crystal & symmetry & system & functional & remark & result & expt. \\
\hline
15R-CSi & - & ruthenium incorporated on the silicon sublattice (Ru_Si) (site 2 of 5), on 1 of 20 sublattice sites & r2SCAN meta-GGA & - & length of lattice vector a 3.092 Å; unit-cell edge length c 37.95 Å; average distance from the dopant site to its 4 nearest neighbors 1.985 Å; atomic volume change ΔΩ/Ω0 1.391 % & - \\
rhombohedral LiPo2Y & R-3m, rhombohedral & - & DFT (PBEsol) & - & θD^el 177.1 K & - \\
tetragonal AlRu5Ti4 & P4/mmm, tetragonal & (101) slab, 11.9 Å thick layer & HSE06 hybrid DFT & - & calculated bandgap energy 0.00 eV & - \\
tetragonal Ba5GaMg4 & P4/mmm, tetragonal & (101) slab, 8.1 Å thick layer & r2SCAN meta-GGA & - & work function φ 2.67 eV & - \\
trigonal CoCuIn3 & P3m1, trigonal & - & r2SCAN meta-GGA & - & density of electronic states g(E) within roughly 0.4 eV on either side of the Fermi level 0.408 states/eV per atom & - \\
monoclinic S3SeSnTi & Pm, monoclinic & sheet, 1-layer slab & rVV10 & doubtful & E_vac − E_VBM 6.18 eV & - \\
cubic Co7Ge6Zr4 & Im-3m, cubic & tin incorporated on the germanium sublattice (Sn_Ge), on 1 of 12 sublattice sites & AM05 & - & density of electronic states g(E) within roughly 0.4 eV on either side of the Fermi level 0.575 states/eV per atom & - \\
monoclinic AgCsS3 & C2/c, monoclinic & (010) slab, 12.9 Å thick layer & r2SCAN meta-GGA & - & surface formation energy 0.21 J/m2 & - \\
In2Ni3Se2 shandite & - & platinum incorporated on the nickel sublattice (Pt_Ni), on 1 of 12 sublattice sites & r2SCAN+rVV10 & - & density of electronic states g(E) within roughly 0.4 eV on either side of the Fermi level 0.470 states/eV per atom & - \\
infinite-layer CaCuO2 & - & - & r2SCAN-L & - & density of electronic states g(E) within roughly 0.4 eV on either side of the Fermi level 0.184 states/eV per atom & - \\
tetragonal Ir4Nb5Zn & P4/mmm, tetragonal & - & r2SCAN meta-GGA & - & length of lattice vector a 2.861 Å; unit-cell edge length c 19.39 Å & - \\
trigonal Hf3SSe3Te2 & P3m1, trigonal & - & HSE06+D3(BJ) & - & density of electronic states g(E) within roughly 0.4 eV on either side of the Fermi level 0.131 states/eV per atom & - \\
WMn2Si & P4/mmm & Al substituting for Si, 1 in 8 & SCAN+rVV10 & doubtful & net magnetic moment of the simulation cell (spin only) 0.964 μB & - \\
hexagonal La6RhSn2 & P-62m, hexagonal & (10-10) slab, 14.7 Å thick layer & HSE06 hybrid DFT & - & calculated bandgap energy 0.00 eV & - \\
rhombohedral Al8Mn5 & R3m, rhombohedral & - & DFT-LDA & doubtful & density of electronic states g(E) within roughly 0.4 eV on either side of the Fermi level 0.663 states/eV per atom; spin polarization near the Fermi level -13.31 %; highest spin magnetic moment among all atomic sites 1.309 μB & - \\
orthorhombic Sn2Ta & Fddd, orthorhombic & (100) slab, 8.4 Å thick layer & HSE06 hybrid DFT & doubtful: it includes the strain energy of another functional's geometry & surface formation energy 1.52 J/m2 & - \\
tetragonal Fe3Ni3Pt & I4mm, tetragonal & manganese incorporated on the nickel sublattice (Mn_Ni) (next to 8 Fe and 4 Ni), on 1 of 15 sublattice sites & PBEsol+DMFT & - & maximum dynamically screened moment of a d shell in the paramagnetic state 2.229 μB; max. instantaneous d moment 2.765 μB & - \\
tetragonal MnMoNbTa & P4mm, tetragonal & (110) slab, 6.6 Å thick layer & PBEsol+SOC & - & calculated bandgap energy 0.00 eV & - \\
RuNi2Al3 & P4/mmm & (101) surface, 11.2 Å film & DFT-LDA & - & work function φ 4.68 eV & - \\
tetragonal Ni3Ti5 & P4/mmm, tetragonal & (110) slab, 6.3 Å thick layer & HISS & doubtful: it includes the strain energy of another functional's geometry & surface formation energy 2.04 J/m2 & - \\
tetragonal Ca6GaMg & I4/mmm, tetragonal & neutral magnesium monovacancy (V_Mg), supercell size: 32 atoms, reference: pure elements & DFT (PBEsol) & - & energy of formation 0.39 eV & - \\
trigonal CsSb2TlZn2 & P-3m1, trigonal & (11-20) slab, 11.3 Å thick layer & DFT (PBEsol) & - & electron affinity χ 3.24 eV & - \\
MoNbS3Se & - & arsenic incorporated on the selenium sublattice (As_Se) in a sheet, on 1 of 6 sublattice sites & mTASK & doubtful & work function φ 5.71 eV & - \\
trigonal CI2Y2 & P-3m1, trigonal & sheet, 3-layer stack & r2SCAN+D3(BJ) & - & electron affinity χ 4.53 eV & - \\
BaHf4S8 & R-3m & neutral Hf interstitial, 26-atom cell & r2SCAN meta-GGA & - & largest displacement magnitude among host-lattice atoms 0.255 Å & - \\
tetragonal BaO3Zr & I4/mcm, tetragonal & - & r2SCAN meta-GGA & doubtful: two programs disagree under PBEsol & θD^el 528.9 K & BaO3Zr (Pm-3m): Debye temperature = 544 K (from elastic constants, ultrasonic pulse echo) \\
orthorhombic CdTe3Zn2 & Cmc21, orthorhombic & - & r2SCAN meta-GGA & - & length of lattice vector a 13.25 Å; unit cell dimension b 7.653 Å; unit-cell edge length c 7.252 Å & - \\
monoclinic MgO7Si2Zr & C2, monoclinic & neutral silicon monovacancy (V_Si), supercell size: 33 atoms & HSE06 hybrid DFT & - & calculated widest band gap in the vicinity of the Fermi level 2.825 eV; calculated E_gap (HOMO-LUMO) 2.490 eV; net magnetic moment of the simulation cell (spin only) 4 μB; highest spin magnetic moment among all atomic sites 0.749 μB & - \\
hexagonal AlCo3Zr2 & P63/mmc, hexagonal & (10-10) slab, 8.7 Å thick layer & r2SCAN meta-GGA & - & calculated bandgap energy 0.00 eV & - \\
VB2F8 & C2/m & - & rMS-RPBEl & - & highest spin magnetic moment among all atomic sites 2.738 μB & - \\
YRhZn & - & (10-10) film, about 12 Å thick (on the ordered crystal's own axes), with Pd for the outermost Rh & HISS+SOC & doubtful & density of electronic states g(E) within roughly 0.2 eV on either side of the Fermi level 0.395 states/eV per atom & - \\
monoclinic Au2HfHgLi2 & Cm, monoclinic & - & DFT (PBEsol) & - & transverse elastic wave velocity in the polycrystal 1.405 km s⁻¹; θD^el 181.5 K & - \\